Simulation summary

beta-MoO3 [P21/c] by r2SCAN -> density ρ 4.39 g/cc, E_compound − E_competing phases -32 meV/atom, atomisation energy per atom 5.61 eV per atom; vs observed: MoO3 (Pnma): density = 4.7 g/cm³ (given as relative density); MoO3 (rhombic, Pnma): cohesive energy = 5.5367 eV per atom (0 K)
CuNiBr₄ [P2₁] by r2SCAN+U+rVV10 -> maximum on-site magnetic moment 1.62 μB, saturation magnetisation μ_0M_s 0.00 T, energetic preference for ferromagnetism over the lowest-lying alternative ordering -2.5 meV per magnetic atom
ScCrF5 [C2/c] by r2SCAN+rVV10 -> volume per atom 14.1 Å3/atom
TlNbO₃ [R3̄] by PBEsol -> volume per atom 17.0 Å3/atom
MgZnTiO₄ [Imma] by HSE06 -> calculated bandgap 3.90 eV
NiFeOF₃ [P4̄2₁m] by r2SCAN+U -> largest altermagnetic splitting between spin-up and spin-down bands 0.30 eV, average altermagnetic spin splitting 0.058 eV, altermagnetic (AM) stabilisation energy ΔE = min(E_non-AM) − min(EAM) 1.3 meV per magnetic atom
RaF₂ [P4/nmm] by r2SCAN0 -> volume per atom 19.6 Å3/atom; vs observed: RaF2 (Fm-3m): volume = 21.65 Å³/atom (diffraction)
Sr₃AsS₂ [P6̄2m] by HSEsol -> formation energy from the elements -1.86 eV per atom
SrZrF6 [Fm-3m] by PBE0 -> calculated bandgap 10.12 eV
LiMg4GaO6 [Fmmm] by HSE06 -> volume per atom 9.1 Å3/atom
K₂Ba₄AuBi₃ [I4/mmm] by HSE06 -> formation energy from the elements -0.86 eV per atom
P₂Se₃ [I2₁3] by r2SCAN -> magnetization M 0.00 μ_B/atom
Li₅GaSe₄ [P4̄2m] by HSEsol -> calculated direct band gap 3.23 eV, density ρ 3.41 g/cc, E_compound − E_competing phases 23 meV/atom; vs observed: Li5GaSe4 (monoclinic Li5GaS4-type, P21/m): band gap = 3.2 eV (powder, diffuse reflectance spectroscopy)
SrLaCuCrO₅ [C2/m] by r2SCAN -> magnetization M 0.00 μ_B/atom
HgZn₂FeS₄ [P4̄m2] by r2SCAN -> volume per atom 21.0 Å3/atom
CeB₂C₂ [Pbam] by PBE -> magnetization M 0.00 μ_B/atom